According to MACE-MPA-0 (machine-learned potential), SnHfBaSrO6 [P4/mmm] (2 + 2 superlattice) has an arithmetic mean of the Voigt and Reuss shear moduli of 90.32 GPa, an E_VRH of 224.8 GPa, an elastic stiffness c11 of 284.8 GPa, an elastic stiffness c12 of 79.70 GPa, an elastic stiffness c13 of 77.04 GPa and an elastic stiffness c33 of 281.1 GPa. At the PET-OMAD-S (machine-learned potential) level, HgCdMgTe3 [Imm2] shows a formation energy from the elements of -0.44 eV atom⁻¹. At the PBE level, matlockite-type BaFBr shows a highest Gamma-point phonon wavenumber of the calculated cell of 249.6 cm-1. According to r²SCAN, YGe2 [P6/mmm] has a DOS near E_F (about ±0.4 eV) of 0.444 states/eV per atom. According to LDA, an isolated sheet of PbSe (two layers, turned 180°, Pb over a hollow) (remark: doubtful) has an IP of 6.06 eV. At the PET-OMAD-S (machine-learned potential) level, AlScYN3 [P2/m] (1 + 1 superlattice) shows a bulk elastic modulus of 190 GPa. According to HSE06@PBE, an isolated sheet of InS (two layers, parallel, S over S) has a calculated VBM–CBM gap of 2.34 eV. According to PBE+SOC, an isolated sheet of MoSeTe (remark: doubtful) has a CBM depth below vacuum of 4.13 eV. At the HSE06 level, TiCl4 [P2/c] shows a calculated VBM–CBM gap of 3.62 eV. According to optB88-vdW, an isolated sheet of HfSeTe (two layers, parallel, Te over Hf) has a DOS near E_F (about ±0.2 eV) of 0.211 states/eV per atom. At the r²SCAN level, Ni2Co4FeMn [P3m1] (2 + 2 superlattice) shows a magnetic moment per atom of 1.80 μB per atom. According to MACE-MPA-0 (machine-learned potential), Cr2ZrHfC2N2 [P3m1] (2 + 2 superlattice) has a formation energy from the elements of -0.45 eV atom⁻¹. At the PBE level, MoTiNb2N4 [P-3m1] (1 + 1 superlattice) shows a volume of 10.4 Å³ per atom. At the EAM (force field) level, Pt3Co3MoFe [Pmm2] (2 + 2 superlattice) shows a volume of 13.0 Å³ per atom. At the AM05 level, HgZnCd2S2Se2 [P3m1] (3 + 3 superlattice) shows a calculated VBM–CBM gap of 0.15 eV. According to PBEsol, WMoTi2C2 [P3m1] (2 + 2 superlattice) has a volume of 12.3 Å³ per atom. According to HSE06@PBE, an isolated sheet of Bi2Te3 (two layers, parallel, Te over a deeper Te) has a CBM depth below vacuum of 4.22 eV. According to LDA, WMoSe4 [P-6m2] has a calculated VBM–CBM gap of 0.75 eV. As measured, Mo0.5W0.5Se2 (monolayer, P63/mmc) has an optical gap of 1.57 eV (monolayer, 300 K, photoluminescence). At the PBEsol level, Cu2Ni2RhCo [Pmm2] (2 + 2 superlattice) shows a formation energy from the elements of 0.10 eV atom⁻¹. According to MEAM (force field), Co6FeMn [Pmm2] (1 + 1 superlattice) has an arithmetic mean of the Voigt and Reuss shear moduli of 70.37 GPa and an E_VRH of 188.7 GPa. At the WC level, In2PAs [P-4m2] (remark: doubtful: it includes the strain energy of another functional's geometry) shows a formation energy from the elements of -0.20 eV atom⁻¹. According to PBE, Sr [Fm-3m] has a calculated VBM–CBM gap of 0.00 eV. Experimentally, it has a band gap of 0 eV (fcc, a metal, no gap). At the PBE+D3 level, InLi2Sb [P4/mmm] shows a calculated VBM–CBM gap of 0.00 eV. At the PBE level, Ni3Co3RuFe [Pmm2] (2 + 2 superlattice) shows a formation energy from the elements of 0.05 eV atom⁻¹. At the HSEsol level, a sheet of CdF2 shows a calculated VBM–CBM gap of 5.84 eV. At the SevenNet-l3i5 (machine-learned potential) level, PtPdGe2 [Pmn21] shows a formation energy from the elements of -0.48 eV atom⁻¹. According to PBEsol, AuAgSrEuAs2 [P3m1] (1 + 1 superlattice) has a magnetic moment per atom of 1.16 μB per atom. According to PBE+D3, an isolated sheet of ordered In0.5Ga0.5Se has a calculated E_g (direct) of 1.564 eV. According to PBE, NbTaCN [Pma2] (2 + 2 superlattice) has a formation energy from the elements of -0.85 eV atom⁻¹. According to PET-MAD-S 1.6 (machine-learned potential), WMoTa2CN [P2/m] (2 + 2 superlattice) has an arithmetic mean of the Voigt and Reuss shear moduli of 93.75 GPa, an E_VRH of 252.2 GPa, a Hill-averaged Poisson ratio of 0.345, a longitudinal acoustic velocity (polycrystalline average) of 5.262 km s⁻¹, a transverse wave speed c_T in a polycrystalline solid of 2.559 km s⁻¹ and a Debye temperature (elastic) of 364.9 K. At the GFN1-xTB (tight binding) level, AlGa2As3 [P3m1] shows a volume of 23.2 Å³ per atom. According to LDA, an isolated sheet of ordered GaSe0.5S0.5 (two layers, turned 180°, S over a hollow) (remark: doubtful) has a CBM depth below vacuum of 4.21 eV.